First-principles data

With Stillinger-Weber (force field), we obtain for ordered CdSe₀.₅Te₀.₅ in P3m1 a mean atomic volume of 30.7 Å³ per atom.
Calculations on TaMoW2 in Pmmm with SevenNet-0 (machine-learned potential) yield a mean atomic volume of 16.5 Å³ per atom.
With DFT (PBE), we obtain for TiTaSi4 in F222 (-4.5% biaxial strain in the (001) plane) a mean atomic volume of 13.5 Å³ per atom.
When unstrained AlSb (F-43m) is measured, the volume is 28.86 Å³/atom (diffraction). Calculations on zinc-blende aluminium antimonide (+1.6% (001) biaxial strain) with DFT (PBEsol) yield a mean atomic volume of 29.7 Å³ per atom.